We ran DFT-PBE on RuCoAl2 [P4/mmm] and found that its elastic stiffness coefficient c13 is 134.0 GPa, its elastic stiffness coefficient c33 is 315.3 GPa, its elastic stiffness coefficient c44 is 124.5 GPa, its Poisson's ratio (Voigt–Reuss–Hill average) is 0.258, its isotropic aggregate VP is 6.900 km/s and its transverse elastic wave velocity in the polycrystal is 3.938 km/s. We ran DFT-PBEsol on AuCuGe2 [P-3m1] and found that its elastic stiffness coefficient c13 is 74.75 GPa, its elastic stiffness coefficient c33 is 213.2 GPa, its elastic stiffness coefficient c44 is 36.78 GPa, its free-carrier plasma energy averaged over all directions is 7.697 eV, its bare in-plane plasma frequency ωp,ab is 8.204 eV and its bare c-axis plasma frequency ωp,c is 6.565 eV. When tetragonal rutile SnO2 (biaxial ε∥ = +1.5%, (001) plane) is calculated with DFT-PBEsol, the elastic stiffness coefficient c13 is 127.2 GPa, the elastic stiffness coefficient c33 is 403.0 GPa, the elastic stiffness coefficient c44 is 83.46 GPa, the strain energy Es is 4.491 meV per atom, the average in-plane normal stress (+ tensile, − compressive) is 4.091 GPa and the Poisson's ratio (Voigt–Reuss–Hill average) is 0.284. Measurements on unstrained SnO2 (P42/mnm) find a C13 of 156 GPa (single crystal, ultrasonic pulse superposition) and a C33 of 449.6 GPa (single crystal). Measurements on unstrained SnO2 (cassiterite (rutile structure), P42/mnm) find a C44 of 103.1 GPa (298 K). Measurements on unstrained SnO2 (rutile, P42/mnm) find a Poisson's ratio of 0.294 (298 K, Hill average from single-crystal constants, ultrasonic pulse). When MgZnO2 [R-3m] is calculated with DFT-PBEsol, the elastic stiffness coefficient c13 is 99.42 GPa, the elastic stiffness coefficient c33 is 318.9 GPa, the elastic stiffness coefficient c44 is 70.73 GPa, the Poisson's ratio (Voigt–Reuss–Hill average) is 0.287, the isotropic aggregate VP is 7.376 km/s and the transverse elastic wave velocity in the polycrystal is 4.031 km/s. We ran DFT-r2SCAN on TiMo2 [I4/mmm] and found that its elastic stiffness coefficient c13 is 120.2 GPa, its elastic stiffness coefficient c33 is 337.0 GPa, its elastic stiffness coefficient c44 is 69.03 GPa, its free-carrier plasma energy averaged over all directions is 6.151 eV, its bare in-plane plasma frequency ωp,ab is 6.857 eV and its bare c-axis plasma frequency ωp,c is 4.413 eV. When Ga2AlN3 [P3m1] (biaxial ε∥ = +3%, (0001) plane) is calculated with DFT-PBEsol, the elastic stiffness coefficient c13 is 65.64 GPa, the elastic stiffness coefficient c33 is 355.8 GPa, the elastic stiffness coefficient c44 is 96.96 GPa, the strain energy Es is 25.97 meV per atom, the average in-plane normal stress (+ tensile, − compressive) is 12.32 GPa and the Poisson's ratio (Voigt–Reuss–Hill average) is 0.223. We ran DFT-r2SCAN on TiAg2Al [P4mm] and found that its elastic stiffness coefficient c13 is 96.36 GPa, its elastic stiffness coefficient c33 is 138.2 GPa, its elastic stiffness coefficient c44 is 64.37 GPa, its Poisson's ratio (Voigt–Reuss–Hill average) is 0.317, its isotropic aggregate VP is 4.930 km/s and its transverse elastic wave velocity in the polycrystal is 2.551 km/s. When Rh3Ni [P-6m2] is calculated with DFT-PBEsol, the elastic stiffness coefficient c13 is 188.6 GPa, the elastic stiffness coefficient c33 is 449.8 GPa, the elastic stiffness coefficient c44 is 77.84 GPa, the Poisson's ratio (Voigt–Reuss–Hill average) is 0.330, the isotropic aggregate VP is 5.920 km/s and the transverse elastic wave velocity in the polycrystal is 2.985 km/s.